DFT results

fct FePt by EAM (force field) (remark: without LO-TO splitting) → ω_max(Γ) 232 cm⁻¹
wurtzite CuCl, +3% isotropic strain within the (0001) plane by DFT (PBEsol) (remark: without LO-TO splitting) → ω_max(Γ) 257 cm⁻¹; vs lab value: unstrained CuCl (F-43m): highest zone-centre phonon = 166 cm⁻¹ (4.2 K, inelastic neutron scattering)
InGaPSb in P3m1, -1% isotropic strain within the (0001) plane by DFT (PBE) (remark: without LO-TO splitting) → ω_max(Γ) 296 cm⁻¹
hcp Mg in P6₃/mmc, +2% isotropic strain within the (0001) plane by EAM (force field) (remark: without LO-TO splitting) → ω_max(Γ) 323 cm⁻¹; vs lab value: unstrained Mg (hcp, P63/mmc): highest zone-centre phonon = 7.23 THz (290 K, Γ3+ mode, from force-constant fit to measured phonon data)
PbLi₂Sn in Fm3̄m by DFT (PBE) (remark: without LO-TO splitting) → ω_max(Γ) 254 cm⁻¹
SrPbF₄ in P4/mmm, same cell size and shape as SrCaF₄ by DFT (PBEsol) (remark: without LO-TO splitting) → ω_max(Γ) 394 cm⁻¹
Al5P2As3 in R3m, +0.5% biaxial strain in the (0001) plane by DFT (PBE) (remark: without LO-TO splitting) → ω_max(Γ) 439 cm⁻¹
GaP in P63mc, on the lattice of GaAs by PET-OMat-S+D3(BJ) (machine-learned potential) (remark: without LO-TO splitting) → ω_max(Γ) 311 cm⁻¹; vs lab value: unstrained GaP (F-43m): highest zone-centre phonon = 366 cm⁻¹ (300 K, infrared reflectivity)
2H-WSe₂, -2.4% [0001] uniaxial strain by optB88-vdW (remark: without LO-TO splitting) → ω_max(Γ) 297 cm⁻¹; vs lab value: unstrained WSe2 (P63/mmc): highest zone-centre phonon = 310 cm⁻¹ (resonant Raman scattering)
ordered In₀.₅Ga₀.₅Sb in P3m1, at a pressure of 1.5 GPa by DFT (PBE) (remark: without LO-TO splitting) → ω_max(Γ) 222 cm⁻¹
NbMo₂ in I4/mmm by revTPSS (remark: without LO-TO splitting) → ω_max(Γ) 269 cm⁻¹
wurtzite GaN in P63mc, +0.5% uniaxial strain along [11-20] by Tersoff (force field) (remark: without LO-TO splitting) → ω_max(Γ) 786 cm⁻¹; vs lab value: unstrained GaN (P63mc): highest zone-centre phonon = 692 cm⁻¹ (300 K, inelastic x-ray scattering)